DFT results

| formula | symmetry | case | method | remark | result | expt. |
|---|---|---|---|---|---|---|
| Mg5CdPt4Au2 | I4/mmm | - | r2SCAN+SOC | - | electronic DOS in a window of about ±0.4 eV centered on the Fermi energy 0.245 states/eV per atom; energy relative to the composition-weighted average of Mg3Pt2Au and Cd3Pt2Au in their P4/mmm forms 5.966 meV per atom | - |
| trigonal Ge1 Si5 | P3m1, trigonal | - | r2SCAN | - | volume per atom 20.5 Å³ per atom | - |
| orthorhombic ordered Cs0.75K0.25H | Cmmm, orthorhombic | - | PBEsol | - | average high-frequency dielectric constant 3.220; directionally averaged long-wavelength refractive index 1.794 | - |
| orthorhombic B1 Ga1 Ti3 | Cmcm, orthorhombic | - | PET-OMAD-S (machine-learned potential) | - | volume per atom 14.5 Å³ per atom | - |
| monoclinic Ga1 Na1 S1 Te1 | Cc, monoclinic | - | PBEsol | - | mass density 3.853 g/cm³; mean nearest-neighbour (NN) spacing 2.484 Å; a-axis length 9.340 Å; length of lattice vector b 9.799 Å; unit cell dimension c 6.348 Å; β angle of the conventional unit cell 131.5 deg | - |
| hexagonal B6 Hf2 Sc1 | P6/mmm, hexagonal | - | r2SCAN | - | enthalpy of formation -1.04 eV/atom | - |
| orthorhombic Ga2 In2 N3 Sb1 | Amm2, orthorhombic | - | PBEsol+D3(BJ) | - | volume per atom 16.7 Å³ per atom | - |
| Zn2SeS | R3m | - | PBEsol | - | lowest zone-centre optic mode frequency (negative when imaginary) -81.24 1/cm | - |
| rhombohedral B2 Ba1 O6 Pb1 | R-3, rhombohedral | under biaxial strain of +1% in the (10-10) plane | r2SCAN | - | lowest zone-centre optic mode frequency (negative when imaginary) 76.58 1/cm; average high-frequency dielectric constant 3.559; directionally averaged long-wavelength refractive index 1.887 | - |
| ZrNbAl | I4/mmm | - | mBEEF | - | volume per atom 19.1 Å³ per atom | - |
| rhombohedral Cr1 Ta2 V3 | R-3m, rhombohedral | - | PET-OMat-S (machine-learned potential) | - | enthalpy of formation -0.16 eV/atom | - |
| monoclinic Ca2 F8 Sn1 | C2/m, monoclinic | +1.5% [010]/[001] shear strain | LDA | - | calculated band gap 4.66 eV | - |
| L12 FePd3 | Pm-3m, cubic | under biaxial strain of +4.5% in the (110) plane | LDA | - | volume per atom 14.4 Å³ per atom | - |
| tetragonal C1 Nb1 Ti1 | P4/nmm, tetragonal | - | rSCAN | - | volume per atom 13.7 Å³ per atom | - |
| monoclinic Ag1 Au3 Ba4 Sb4 | C2, monoclinic | - | MS-PBEl | doubtful: it includes the strain energy of another functional's geometry | enthalpy of formation -0.93 eV/atom | - |
| tetragonal Ni1 Ti4 Zn1 | P4/mmm, tetragonal | - | PET-OMat-S (machine-learned potential) | - | volume per atom 15.5 Å³ per atom | - |
| orthorhombic Sc2 Se3 | Immm, orthorhombic | - | SCAN+rVV10 | - | volume per atom 24.3 Å³ per atom | - |
| trigonal Al2 As1 Ga1 N2 | P3m1, trigonal | - | LDA | - | calculated band gap 0.00 eV | - |
| trigonal Al1 As2 La1 Ni2 | P-3m1, trigonal | - | PBEsol | doubtful: two programs disagree under PBEsol | orientationally averaged unscreened plasma frequency 1.834 eV | - |
| orthorhombic Cs3 Fr1 I4 | Cmmm, orthorhombic | in the unit cell of FrCs3Br4 | PBEsol | - | average high-frequency dielectric constant 3.280; directionally averaged long-wavelength refractive index 1.811 | - |
| CsRbGeBr4 | I4mm | -2% biaxial strain in the (110) plane | HSE06 | - | calculated direct band gap 1.627 eV | - |
| rhombohedral Pb1 Se1 Te4 Zn4 | R3m, rhombohedral | in the unit cell of CdZn4SeTe4 | HSE06 | - | calculated band gap 1.32 eV | - |
| hexagonal In1 Ir1 Nb1 | P-62m, hexagonal | - | PBEsol | - | stiffness matrix element C33 323.5 GPa; stiffness matrix element C44 87.37 GPa; Poisson's ratio (Voigt–Reuss–Hill average) 0.309; polycrystalline P-wave velocity 5.028 km s⁻¹; polycrystalline transverse sound velocity 2.645 km s⁻¹; Θ_D (elastic) 343.3 K | - |
| Mn2RhB2 | Cmmm | - | PBEsol | - | electronic DOS in a window of about ±0.2 eV centered on the Fermi energy 0.787 states/eV per atom; DOS spin polarization near E_F 23.31 %; highest spin magnetic moment among all atomic sites 1.723 μB | - |
| rhombohedral In1 O3 Sb1 | R3m, rhombohedral | pressurized to 4.5 GPa | PBEsol | doubtful: two programs disagree under PBEsol | birefringence (n_e − n_o) -0.095 | - |
| trigonal Al5 As2 In1 P4 | P3m1, trigonal | - | MS0 | - | volume per atom 22.2 Å³ per atom | - |
| BaSeO3 | P21/m | - | r2SCAN | - | a-axis length 4.704 Å; length of lattice vector b 5.664 Å; unit cell dimension c 6.857 Å; mass density 5.026 g/cm³; mean nearest-neighbour (NN) spacing 1.921 Å; β angle of the conventional unit cell 107.1 deg | a = 4.677, b = 5.645, c = 6.851 Å (single crystal, single-crystal X-ray diffraction, on the paper's own axes) |
| rhombohedral Al3 Ga1 Nb1 Zr1 | R3m, rhombohedral | - | PET-MAD-S 1.6 (machine-learned potential) | - | Hill-averaged shear modulus G_H 96.17 GPa; VRH Young's modulus 231.3 GPa; max. Γ phonon freq. (computed cell) 520.9 1/cm; energy relative to the composition-weighted average of ZrNbAl4 and ZrNbGa4 in their F-43m forms -18.53 meV per atom; Poisson's ratio (Voigt–Reuss–Hill average) 0.203; polycrystalline P-wave velocity 6.728 km s⁻¹ | - |
| CdI2-type SnSe2 | - | [11-20] axis strained uniaxially by +1.5% | r2SCAN+D3(BJ) | - | volume per atom 26.5 Å³ per atom | unstrained SnSe2 (P-3m1): volume 25.64 Å³/atom (diffraction) |
| orthorhombic Au1 F1 Rb2 | Cmcm, orthorhombic | - | r2SCAN | - | m_h* (harmonic average over directions) 0.618 m₀ | - |
| hexagonal Mo1 N2 | P63/mmc, hexagonal | [1-100] axis strained uniaxially by +1.6% | LDA | - | volume per atom 9.3 Å³ per atom | - |
| tetragonal Al1 Ga1 Li1 Zn2 | I-4m2, tetragonal | - | HSE06 | - | electronic DOS in a window of about ±0.2 eV centered on the Fermi energy 0.336 states/eV per atom | - |